Calculated properties

Within PBEsol+U, Cr₃FeO₆ in R3, #146 ((0001)-plane biaxial strain: -3%) is found to have a maximum local spin moment of 3.800 μB.
Within LDA, CuH4CoO4 in P-1 is found to have a maximum local spin moment of 2.603 μB.
pyrochlore iridate Nd₂Ir₂O₇ ((001)-plane biaxial strain: +3%) was studied in PBE, where its maximum local spin moment equals 2.831 μB, its elastic strain energy equals 18.31 meV/atom and its average of the two in-plane principal stresses (tension taken as positive) equals 7.851 GPa. When unstrained Nd2Ir2O7 (pyrochlore, Fd-3m) is measured, the ordered moment is 2.4 μB (powder, for Nd, neutron scattering).
Within PBEsol, CuCrSnS₄ in Imma, #74 (shear strain of +1.5% between the [100] and [001] directions) is found to have a maximum local spin moment of 2.513 μB, an elastic strain energy of 0.660 meV/atom and a shear stress component of 0.760 GPa.
Within LDA, MgCr2O4 in Fd-3m (remark: not the ground state) is found to have a maximum local spin moment of 3.058 μB. Experimentally, it has an ordered moment of 2.2 μB (spinel, for Cr).
Within LDA+U, Fe₂OF₃ in Cmcm, #63 (remark: not the ground state) is found to have a maximum local spin moment of 4.062 μB.
Within r2SCAN+rVV10, BaMnSb₂ in I4/mmm, #139 is found to have a maximum local spin moment of 4.170 μB. When it is measured, the ordered moment is 3.95 μB (for Mn, at 4 K, by neutron diffraction, on a single crystal).
Within PBE+U, GdNi8Si3 in C2/c is found to have a maximum local spin moment of 6.890 μB.
InNiF4 in Pbcn was studied in PBE+U, where its maximum local spin moment equals 1.820 μB.
Ca₃Mn₂Zn₂P₄ in C2/m, #12 was studied in PBE, where its maximum local spin moment equals 3.140 μB.
pyrite CoS₂ was studied in HSE06, where its maximum local spin moment equals 1.116 μB. When it is measured, the ordered moment is 0.9 μB (pyrite type, for Co, neutron diffraction and NMR).
Li4MnCo3O8 in R-3m (-3% biaxial strain in the (0001) plane) was studied in PBE, where its maximum local spin moment equals 1.922 μB, its elastic strain energy equals 18.83 meV/atom and its average of the two in-plane principal stresses (tension taken as positive) equals -12.44 GPa.
CdNiO₂ in R3̄m, #166 ((0001)-plane biaxial strain: -1.2%) was studied in LDA (VWN)+U, where its maximum local spin moment equals 1.752 μB.
Na3VF8 in Cmcm was studied in r2SCAN, where its maximum local spin moment equals 0.000 μB.
Within PBE, alpha-FeSO₄ (AFM, alternating (001) planes) is found to have a maximum local spin moment of 3.309 μB and an energy relative to the ferromagnetically initialized state of -8.09 meV per Fe atom. When FeSO4 (CrVO4 type, Cmcm) is measured, the ordered moment is 4.1 μB (for Fe).
Cu2CoSnSe4 in Fmm2 was studied in HSEsol, where its maximum local spin moment equals 2.386 μB.
MnSbO₃ in C2/c, #15 (AFM, alternating (100) planes) was studied in r2SCAN, where its maximum local spin moment equals 3.658 μB.
Within PBE, HgFeAl₄O₈ in F4̄3m, #216 is found to have a maximum local spin moment of 3.612 μB.
Within r2SCAN, KCoGeO₄ in Pna2₁, #33 is found to have a maximum local spin moment of 2.990 μB.
rhombohedral Cr2Se3 in R-3 was studied in PBE, where its maximum local spin moment equals 2.886 μB. Measurements on it find an ordered moment of 2.6 μB (for Cr, 6.5 K, quoted from the magnetic structure study of Adachi et al.).
NaY2FeO6 in R-3 (+1.5% uniaxial strain along [0001]) was studied in LDA, where its maximum local spin moment equals 2.495 μB.
Within PBE+U, Na₆Ti₂VF₁₈ in P3̄m1, #164 is found to have a maximum local spin moment of 0.990 μB.
Within PBEsol, NiO in R3̄m, #166 ((112̄0)-plane biaxial strain: +2%) is found to have a maximum local spin moment of 1.273 μB, an elastic strain energy of 6.147 meV/atom and an average of the two in-plane principal stresses (tension taken as positive) of 5.756 GPa. As measured, unstrained NiO (NaCl type, rhombohedrally distorted, R-3m) has an ordered moment of 1.8 μB (for Ni).
Within LDA, Ni₄TiGeO₈ in F4̄3m, #216 (remark: not the ground state) is found to have a maximum local spin moment of 1.493 μB.